Computed values

In experiments on Ga0.5In0.5As (alloy), the band gap is 0.8 eV (polycrystal, 100 K, direct, n = 5e16 to 2.5e18 cm-3, photoconductivity). Calculations on InGaAs2 [Cmmm] (using the InGaSb2 cell parameters) with HSE06 yield a theoretical band-gap energy of 0.0 eV.
With HSE06, we obtain for CdHg3Mg4S2Se6 [Cm] (+1% uniaxial deformation along [010]) a theoretical band-gap energy of 1.2 eV.
Calculations on B7NP6 [R3m] with HSE06 yield a theoretical band-gap energy of 1.7 eV.
Calculations on ScSe2 [C2/m] with PBEsol yield a theoretical band-gap energy of 0.0 eV.
With HSE06, we obtain for MgTaRuCu [F-43m] a theoretical band-gap energy of 0.0 eV.
As measured, unstrained Ag2Mo2O7 (P-1) has a band gap of 2.63 eV (diffuse reflectance). Calculations on Ag2Mo2O7 [P-1] (biaxially strained by +1% in the (100) plane) with HSE06 yield a theoretical band-gap energy of 3.5 eV.
With HSEsol, we obtain for LaAuZnSb2 [P3m1] (using the LaAuZnAs2 cell parameters) a theoretical band-gap energy of 0.0 eV.
Calculations on Al5GaN5As [P1] (biaxially strained by +2.4% in the (001) plane) with HSE06 yield a theoretical band-gap energy of 1.6 eV.
With evGW@r2SCAN, we obtain for Na3SF [Pm-3m] a theoretical band-gap energy of 5.7 eV.
Calculations on NiPd2Fe [P4/mmm] (biaxially strained by -1% in the (001) plane) with HSE03 yield a theoretical band-gap energy of 0.0 eV.
Calculations on RbK4AgAs2 [R-3m] with r2SCAN0 yield a theoretical band-gap energy of 2.1 eV.
With PBEsol, we obtain for an ultrathin sheet of Ge2Bi2Se5 (both in-plane lattice constants changed by +1%) a theoretical band-gap energy of 0.5 eV.